First-principles data

PdAl$_2$Ge$_2$ in P-3m1, #164 / PET-OMat-S (machine-learned potential) / enthalpy of formation: -0.14 eV atom⁻¹
Ga$_2$CS in P3m1, #156, under biaxial strain of +3% in the (0001) plane, other dimensions fixed / PBE / total energy per atom referenced to zero strain: 21.85 meV per atom / direction-averaged in-plane stress σ$_{ip}$ (positive for tension): 6.696 GPa
ZrMoMn$_2$Ru$_4$ in R-3m, #166, biaxially strained by +0.75% in the (0001) plane / PBEsol / net magnetization: 1.00 Bohr magnetons per atom
AlB$_3$N$_2$P$_2$ in Pmm2, #25 / r²SCAN+D3(BJ) / calculated minimum direct band gap: 0.666 eV
HfZr$_2$TiO$_8$ in P-4m2, #115 / SevenNet-0 (machine-learned potential) / enthalpy of formation: -3.25 eV atom⁻¹
InAlO$_3$ in R32, #155, biaxially strained by -1% in the (10-10) plane / PBE / calculated minimum direct band gap: 2.977 eV
In$_2$VPO$_8$ in Amm2, #38 / PBEsol / cell volume per atom: 12.9 Å^3/atom
Ag$_2$In$_2$SeTe$_3$ in Pm, #6, ordering with Pm symmetry, 58% of pairs unlike / PBEsol / enthalpy of formation: -0.22 eV atom⁻¹
Al2Cu in P4/mmm / PBE / density: 3.996 g/cm³ / nearest-neighbor distance averaged over all atoms: 2.512 Å / a-axis length: 4.115 Å / length of lattice vector c: 2.883 Å / minimum pair distance r$_{min}$ around Cu sites: 2.512 Å; vs experiment: Al2Cu (θ, I4/mcm): density = 4.36 g/cm³
Ag$_6$InSn in P4/mmm, #123, under biaxial strain of +3% in the (001) plane, other dimensions fixed / PBE (remark: doubtful) / D(E) averaged from about 0.2 eV below to about 0.2 eV above E$_F$: 0.345 states/eV per atom / total energy per atom referenced to zero strain: 15.15 meV per atom
FePt2Ni3 in P4/mmm, -1% biaxial strain in the (001) plane / PET-OMat-S (machine-learned potential) / cell volume per atom: 12.6 Å^3/atom
ordered PtGe$_{0.25}$Si$_{0.75}$ in Pm, #6 / PBEsol / lowest optical phonon frequency at Γ (imaginary shown as negative): 19.35 1/cm
ordered Cd$_{0.5}$Zn$_{0.5}$Te in R3m, #160 / PBE / electron band mass: 0.06 m_e
CsBr in Fm-3m, #225, keeping the RbBr lattice / AM05 / calculated E$_{gap}$: 4.76 eV; vs experiment: unstrained CsBr (Pm-3m): band gap = 7.3 eV
Mg$_2$SnGeO$_6$ in R3, #146 / PBEsol (remark: without LO-TO splitting) / highest Γ-point phonon frequency: 650 1/cm
CsCl-type FeTi / PBEsol / D(E) averaged from about 0.2 eV below to about 0.2 eV above E$_F$: 0.305 states/eV per atom / Fermi-surface average of v$_F$: 4.604 10⁵ m/s / Voigt–Reuss–Hill shear modulus: 101.0 GPa / aggregate Young's modulus Y (VRH): 261.2 GPa / elastic stiffness constant C$_{11}$: 414.9 GPa / elastic stiffness constant C$_{12}$: 107.9 GPa; vs experiment: C11 = 310 GPa (B2 (CsCl type), ultrasonic resonance and velocity), C12 = 86 GPa (B2 (CsCl type), ultrasonic resonance and velocity)